Crystal  Space group  System  Functional  Atomic volume [Å3/atom]  expt.
Hf3Zr2Co2  C2/m  -  SevenNet-0 (machine-learned potential)  19.0  -
L12 Pd3Fe  -  -  PBEsol  14.0  -
CaWMnP2  I-4m2  -  PBEsol  16.2  -
CoYCa  No. 63  FM spin arrangement  r²SCAN  28.2  -
C2H3P  Cmc21  at 1.5 GPa  vdW-DF3-opt2  11.2  -
Cu2Pt3Ba  No. 191  ε_[0001] = +2.4%, uniaxial  PET-OMAD-S (machine-learned potential)  17.8  -
HgGa2O2Se2  P1  -  r²SCAN  20.1  -
Mg3SiS2F6  P-3m1  -  rev-vdW-DF2  13.2  -
Al5NiPdSr  No. 44  -  HSE06  18.2  -
ordered Mg0.25Cd0.75S0.25Se0.75  No. 156  -3% isotropic strain within the (0001) plane  r²SCAN  26.4  -
SnZnMn6  No. 6  at 2 GPa  PBEsol  12.5  -
Al2La2SrGe4  No. 2  chemically ordered, C2/m  PET-MAD-S 1.6 (machine-learned potential)  23.8  -
Nb5Mn  P4/mmm  +1% uniaxial strain along [100]  PBEsol  16.3  -
Al2Ru  No. 70  -  r²SCAN  13.7  -
Ru2YGeC  No. 63  -  PET-OMat-S (machine-learned potential)  15.8  -
SnPtZr6  No. 200  -  r²SCAN+rVV10  21.0  -
ε-FeSi  P213  at 12 GPa  LDA  10.0  -
CdAg2GeSe3Te  No. 8  ε_[100] = +0.5%, uniaxial  r²SCAN  27.8  -
ScFeLa2Se6  No. 225  at 1 GPa  PBEsol  22.5  -
HfCuMgO4  No. 74  -  MACE-MPA-0 (machine-learned potential)  11.8  -
ordered Mg0.25Zn0.75Se  No. 215  -  PBEsol  23.3  -
V4O9  No. 62  ε_[010] = +1.5%, uniaxial  r²SCAN  11.6  unstrained V4O9 (Pnma): volume 11.76 Å³/atom (diffraction)
Al2NiMn2B2  No. 65  -  PBEsol  9.7  -
ordered In0.4Ga0.4Al0.2Sb  No. 21  -  HSE06  31.3  -